Computed values

According to PET-OMat-S (machine-learned potential), TaAu2 (space group P63/mmc) (remark: without LO-TO splitting) has a highest phonon wavenumber at q = 0 (without LO–TO splitting) of 157 cm-1.
According to PET-MAD-S 1.6 (machine-learned potential), MgCdSi2P4 (space group I-4) (+1.2% biaxial strain in the (001) plane) (remark: without LO-TO splitting) has a highest phonon wavenumber at q = 0 (without LO–TO splitting) of 464 cm-1.
According to r²SCAN+D3(BJ), Hf2PtS5Se (space group P3m1, #156) (uniaxial [1-100] strain of +2%, laterally clamped) (remark: without LO-TO splitting) has a highest phonon wavenumber at q = 0 (without LO–TO splitting) of 331 cm-1.
At the PET-MAD-S 1.6 (machine-learned potential) level, NaPd2 (space group Fd-3m, #227) (remark: without LO-TO splitting) shows a highest phonon wavenumber at q = 0 (without LO–TO splitting) of 289 cm-1.
At the PET-OMAD-S (machine-learned potential) level, Mg3RhCd2 (space group P4/mmm) (remark: without LO-TO splitting) shows a highest phonon wavenumber at q = 0 (without LO–TO splitting) of 318 cm-1.
At the r²SCAN level, ThTeF2 (space group Pmmn, #59) (ε_[001] = -2.4%, uniaxial) (remark: without LO-TO splitting) shows a highest phonon wavenumber at q = 0 (without LO–TO splitting) of 386 cm-1.
At the PBEsol level, KTlI2 (space group R3m, #160) (using the RbTlI2 cell parameters) (remark: without LO-TO splitting) shows a highest phonon wavenumber at q = 0 (without LO–TO splitting) of 98 cm-1.
At the PBEsol level, BaSr2Cd (space group I4/mmm) (on the lattice of BaSr2Zn) (remark: without LO-TO splitting) shows a highest phonon wavenumber at q = 0 (without LO–TO splitting) of 114 cm-1.
At the r²SCAN+D3(BJ) level, PtSe2 (space group R-3m, #166) (external pressure of 2 GPa) (remark: without LO-TO splitting) shows a highest phonon wavenumber at q = 0 (without LO–TO splitting) of 233 cm-1.
According to r²SCAN, V7Ir (space group I4/mmm, #139) (remark: without LO-TO splitting) has a highest phonon wavenumber at q = 0 (without LO–TO splitting) of 317 cm-1.
In experiments on Ba2CaWO6 (I4/m), the highest zone-centre phonon is 834 cm⁻¹ (powder, Raman). At the PBEsol level, Ba2CaWO6 (space group I4/m) (remark: without LO-TO splitting) shows a highest phonon wavenumber at q = 0 (without LO–TO splitting) of 815 cm-1.
At the MACE-MPA-0 (machine-learned potential) level, YHfPtPd (space group F-43m, #216) (remark: without LO-TO splitting) shows a highest phonon wavenumber at q = 0 (without LO–TO splitting) of 160 cm-1.
According to PET-OMat-S (machine-learned potential), GdYIr3Ga (space group R3m, #160) (remark: without LO-TO splitting) has a highest phonon wavenumber at q = 0 (without LO–TO splitting) of 263 cm-1.
According to HSE06, TaVGa (space group Imma, #74) (remark: without LO-TO splitting) has a highest phonon wavenumber at q = 0 (without LO–TO splitting) of 405 cm-1.
According to r²SCAN, Pb6SSe5 (space group C2/m, #12) (remark: without LO-TO splitting) has a highest phonon wavenumber at q = 0 (without LO–TO splitting) of 166 cm-1.
At the HSE06 level, Zr5Ru3 (space group P4/mmm, #123) (ε_[110] = -1.5%, uniaxial) (remark: without LO-TO splitting) shows a highest phonon wavenumber at q = 0 (without LO–TO splitting) of 264 cm-1.
At the PBEsol level, PbSb2O6-type CaSb2O6 (remark: without LO-TO splitting) shows a highest phonon wavenumber at q = 0 (without LO–TO splitting) of 639 cm-1.
At the PBEsol level, Cd2Pb2SSe3 (space group P3m1, #156) (remark: without LO-TO splitting) shows a highest phonon wavenumber at q = 0 (without LO–TO splitting) of 220 cm-1.
At the PBEsol level, InAl4PAs4 (space group R3m, #160) (remark: without LO-TO splitting) shows a highest phonon wavenumber at q = 0 (without LO–TO splitting) of 427 cm-1.
According to LDA, LiAgTe (space group P-6m2, #187) (remark: without LO-TO splitting) has a highest phonon wavenumber at q = 0 (without LO–TO splitting) of 177 cm-1.
At the r²SCAN level, In6As5N (space group P31m, #157) (+0.5% biaxial strain parallel to (10-10)) (remark: without LO-TO splitting) shows a highest phonon wavenumber at q = 0 (without LO–TO splitting) of 477 cm-1.
At the PBEsol level, TiCrC2 (space group R3m, #160) (remark: without LO-TO splitting) shows a highest phonon wavenumber at q = 0 (without LO–TO splitting) of 735 cm-1.
At the r²SCAN level, SnZrI6 (space group R-3, #148) (remark: without LO-TO splitting) shows a highest phonon wavenumber at q = 0 (without LO–TO splitting) of 159 cm-1.
At the r²SCAN+rVV10 level, 6H-CdI2 (space group P3m1) (remark: without LO-TO splitting) shows a highest phonon wavenumber at q = 0 (without LO–TO splitting) of 150 cm-1.